When InGaPSb (100) (#25) (14.7 Å thick) is calculated with rev-vdW-DF2, the valence band maximum below the vacuum level is 4.47 eV.

When TiAgIn (11-20) (#194) (9.3 Å thick) is calculated with DFT (r2SCAN), the WF is 4.48 eV.

When Ag4SiGeS6 (#8) is calculated with DFT (PBEsol), the volume per atom is 21.0 Å³ per atom.

We ran DFT (PBEsol) on SnGeC4Si2 (#82) and found that its elastic Debye temperature θD is 763.9 K.

When Cd replacing Ca in Ca2PdAu (#123) (1 of 16 replaced) is calculated with DFT (PBEsol), the DOS near EF (about ±0.4 eV) is 0.426 states/eV per atom.

When Y3Au2Ga (110) (#123) (7.5 Å thick) is calculated with DFT (r2SCAN), the WF is 3.50 eV.

When a neutral Ti vacancy defect (next to 12 Ti) in Ti3Cu (#123) (32 atoms per supercell) is calculated with BEEF-vdW (remark: doubtful: the average over energy may be far from the value at the Fermi level itself, and can even change the other way), the DOS near EF (about ±0.4 eV) is 1.191 states/eV per atom.

We ran r²SCAN+SOC on PtAg (110) (#129) (7.9 Å thick) and found that its WF is 4.81 eV.

We ran SevenNet-0 (machine-learned potential) on TlHBr2 (#140) and found that its volume per atom is 30.4 Å³ per atom.

When Fe2Zn2OTe3 (P2221) is calculated with BEEF-vdW, the DOS near EF (about ±0.4 eV) is 0.648 states/eV per atom and the largest atomic spin magnetic moment is 2.566 Bohr magnetons.

We ran DFT (r2SCAN) on a (110) thin film of Y5Te (film thickness ~13 Å) and found that its WF is 2.92 eV.

When a (110) thin film of WMoGe4 (ca. 9 Å thick, outermost molybdenum exchanged for tantalum) is calculated with optB88-vdW, the WF is 4.32 eV.

When Ga replacing Al in Al2AsSb (#122) (1 of 20 replaced) is calculated with hybrid DFT (HSE06), the calculated widest DOS gap near the Fermi level EF is 1.901 eV and the calculated energy gap between occupied and unoccupied states is 1.901 eV.

We ran DFT (r2SCAN) on Y6PdIn2 (P-62m) and found that its DOS near EF (about ±0.4 eV) is 1.287 states/eV per atom.

We ran DFT (PBEsol) on a neutral Ga vacancy (5-fold site) in SrAg3Ga9 (P-1) (26-atom cell) and found that its maximum host-atom displacement is 0.415 angstrom.

When the (100) surface of MgSc2Sn2 (P4/mbm) (11.1 Å film) is calculated with DFT (r2SCAN), the mean distance to the closest neighbouring atom is 2.906 angstrom, the vertical distance between the film's topmost and bottommost nuclei is 9.717 angstrom and the minimum distance between any two atoms is 2.842 angstrom.

In the lab, GdTaO4 (P2/c) shows a volume of 12.61 Å³/atom (diffraction). We ran DFT (r2SCAN) on GdTaO4 (P2/c) and found that its volume per atom is 12.7 Å³ per atom.

We ran hybrid DFT (HSE06) on Mn2Ga2Ge (10-10) (#164) (7.1 Å thick) and found that its calculated VBM–CBM gap is 0.00 eV.

We ran DFT (r2SCAN) on SrVO3 (010) (#11) (4.0 Å thick) and found that its largest atomic spin magnetic moment is 0.766 Bohr magnetons.

When MgLa2Al (110) (#123) (5.3 Å thick) is calculated with r²SCAN+D3(BJ)-ATM, the surface energy per unit area is 0.94 J/m².

When Se replacing B in CrB-type NiB (1 of 12 replaced) is calculated with r²SCAN+rVV10, the ΔE_sub is 4.52 eV.

We ran DFT (r2SCAN) on Ba2MgAs2 (#36) and found that its lattice constant a is 4.598 angstrom, its b-axis length is 17.39 angstrom and its cell parameter along the c axis is 8.193 angstrom.

We ran DFT (r2SCAN) on a neutral Cu vacancy defect (site 1 of 3) in CaCu12 (#12) (26 atoms per supercell) and found that its DOS near EF (about ±0.4 eV) is 0.302 states/eV per atom.

When Ag replacing Ni in Ta2NiAl3 (#166) (1 of 4 replaced) is calculated with WC, the DOS near EF (about ±0.4 eV) is 0.492 states/eV per atom.

We ran HSE06+D3(BJ) on a two-dimensional (2D) nanosheet of NiTa2Se6 (#12) (2 ML) and found that its DOS near EF (about ±0.2 eV) is 0.148 states/eV per atom.

We ran DFT (r2SCAN) on CsRb3Te2Cl8Br4 (#115) and found that its ΔHf is -1.44 eV/atom.

When Ta2Ni3Al (10-10) (#194) (12.6 Å thick) is calculated with MACE-MPA-0 (machine-learned potential), the surface energy per unit area is 2.57 J/m².

When V4Co4Si3Ge (#215) is calculated with WC, the calculated VBM–CBM gap is 0.56 eV.

When a neutral Ca vacancy defect in CaMg2Cu4 (#139) (28 atoms per supercell) is calculated with rVV10, the DOS near EF (about ±0.4 eV) is 0.362 states/eV per atom.

When La6Rh10Pt2Ga3As9 (#5) (intermediate pair configuration) is calculated with DFT (PBEsol), the DOS near EF (about ±0.4 eV) is 0.614 states/eV per atom.

When MnPd10 (001) (#12) (11.8 Å thick) is calculated with r²SCAN+rVV10 (remark: doubtful: it includes the strain energy of another functional's geometry), the surface energy per unit area is 2.19 J/m².

We ran DFT (r2SCAN) on Ti2Cu3Al (#194) and found that its lattice constant a is 4.945 angstrom and its cell parameter along the c axis is 7.882 angstrom.